{"compound": "BaCa3O12", "space_group": "C2, #5", "method": "optB88-vdW", "CBM effective mass [mₑ]": 2.48}
{"compound": "Fe2CoB2", "space_group": "Immm, #71", "system": "pressure: 15 GPa", "method": "DFT-PBEsol", "density of states N(E) averaged over approximately EF ± 0.2 eV [states/eV per atom]": 0.761, "near-EF spin polarization [%]": -27.40, "maximum local spin moment [Bohr magnetons]": 1.510, "E_MCA (positive: easy axis, negative: easy plane) [meV/atom]": -0.055, "magnetocrystalline anisotropy energy per unit volume (positive values favor an easy axis) [MJ/m³]": -1.103, "M_orb for the most magnetic atomic species [Bohr magnetons]": 0.029}
{"compound": "LiHg2GaSe4", "space_group": "I-4, #82", "method": "DFT-PBEsol", "average volume per atom [Å³ per atom]": 25.9}
{"compound": "C5H5Cl3Ti", "space_group": "P21/m, #11", "system": "pressure: 2 GPa", "method": "r2SCAN+D3(BJ)", "a-axis lattice constant [Å]": 6.139, "cell length b [Å]": 10.08, "unit-cell parameter c [Å]": 6.293, "density [g/cm³]": 2.088, "average nearest-neighbor distance [Å]": 1.404, "shortest Ti–neighbor distance in the first coordination shell [Å]": 2.216, "measured": "C5H5Cl3Ti (P21/m): a = 6.589, b = 10.395, c = 6.69 Å (296 K, X-ray diffraction, on the paper's own axes)"}
{"compound": "Pt2Ge3Se5", "space_group": "R-3m, #166", "method": "AM05", "remark": "doubtful", "density of states N(E) averaged over approximately EF ± 0.2 eV [states/eV per atom]": 0.451}
{"compound": "L21 FeCo2Ga", "method": "DFT-PBEsol", "density of states N(E) averaged over approximately EF ± 0.2 eV [states/eV per atom]": 0.291, "mean Fermi speed [10⁵ m/s]": 5.862, "near-EF spin polarization [%]": 52.25, "maximum local spin moment [Bohr magnetons]": 2.718}
{"compound": "WCoNi6", "space_group": "Fmmm", "method": "DFT-PBEsol", "net spin moment [μB/atom]": 0.13}
{"compound": "Rh3Co", "space_group": "P63/mmc, #194", "method": "PET-OMat-S (machine-learned potential)", "B0 [GPa]": 216}
{"compound": "ScGe2", "space_group": "Cmcm, #63", "system": "+1.12% [100]/[001] shear strain", "method": "DFT-HSE06", "density of states N(E) averaged over approximately EF ± 0.2 eV [states/eV per atom]": 0.315, "total energy per atom referenced to zero strain [meV/atom]": 0.586, "tangential stress [GPa]": 0.933}
{"compound": "Ir21B6Sn2", "space_group": "Fm-3m", "system": "at 20 GPa", "method": "PET-MAD-S 1.6 (machine-learned potential)", "average volume per atom [Å³ per atom]": 12.2}
{"compound": "HgZn5S5Se", "space_group": "P3m1", "system": "-2.4% uniaxial strain along [0001], other dimensions held", "method": "DFT-r2SCAN", "lowest photon energy hν with α ≥ 10 μm⁻¹ [eV]": 3.503, "optical reflectance for 589 nm light [%]": 20.00, "real part of the complex refractive index at 589 nm": 2.612, "optical extinction coefficient at a wavelength of 589 nm": 0.116, "real part of the complex refractive index at 193 nm": 2.508, "optical extinction coefficient at a wavelength of 193 nm": 1.911}
{"compound": "Ga4As3Bi", "space_group": "Amm2", "system": "Imm2 order", "method": "GFN1-xTB (tight binding)", "energy relative to the Amm2 ordering [meV/atom]": 0.001}
{"compound": "CS2", "space_group": "Cmce", "system": "at 1 GPa", "method": "r2SCAN+D3(BJ)", "remark": "doubtful", "mh* (harmonic average over directions) [mₑ]": 0.985}
{"compound": "Ta7Pd", "space_group": "Pm-3, #200", "method": "SevenNet-0 (machine-learned potential)", "frequency of the lowest Γ-point optical mode (negative values denote imaginary frequencies) [cm-1]": 89.44}
{"compound": "Cs2Li4ReO6", "space_group": "P-3m1, #164", "system": "constrained to the Cs2Li4UO6 lattice", "method": "LDA+U", "density of states N(E) averaged over approximately EF ± 0.4 eV [states/eV per atom]": 0.402, "near-EF spin polarization [%]": 36.23, "maximum local spin moment [Bohr magnetons]": 0.380}
{"compound": "LiCd2GaSe4", "space_group": "I-4", "method": "DFT-r2SCAN", "frequency of the lowest Γ-point optical mode (negative values denote imaginary frequencies) [cm-1]": 50.54}
{"compound": "Zr4SnC2Sb", "space_group": "P-6m2, #187", "method": "DFT-HSE06", "density of states N(E) averaged over approximately EF ± 0.2 eV [states/eV per atom]": 0.336}
{"compound": "HfIrSb", "space_group": "P-42m, #111", "method": "PET-OMat-S (machine-learned potential)", "Hill-averaged shear modulus GH [GPa]": 62.30, "isotropic Young's modulus in the Voigt–Reuss–Hill (VRH) scheme [GPa]": 163.3, "frequency of the highest optical mode at Γ in the computed cell [cm-1]": 197.8, "energy relative to the F-43m ordering [meV/atom]": 225.0, "Poisson's ratio (Hill)": 0.310, "polycrystalline longitudinal elastic wave velocity vl [km s⁻¹]": 4.248}
{"compound": "In3Al2B3P8", "space_group": "P222, #16", "method": "M08-HX", "calculated band gap [eV]": 3.14}
{"compound": "V4FeSe4", "space_group": "I4/m, #87", "method": "DFT-PBEsol", "net spin moment [μB/atom]": 0.16}
{"compound": "Ru3As", "space_group": "Pm-3n", "method": "MS-PBEl", "density of states N(E) averaged over approximately EF ± 0.2 eV [states/eV per atom]": 1.635}
{"compound": "Al5P2As2Sb", "space_group": "R3m, #160", "method": "PET-OMAD-S (machine-learned potential)", "average volume per atom [Å³ per atom]": 23.0}
{"compound": "WGeO4", "space_group": "Pnna", "system": "+2% biaxial strain in the (001) plane", "method": "TASK", "CBM effective mass [mₑ]": 1.51}
{"compound": "ZnPbP2", "space_group": "Aem2", "method": "DFT-HSE06", "calculated band gap [eV]": 0.35}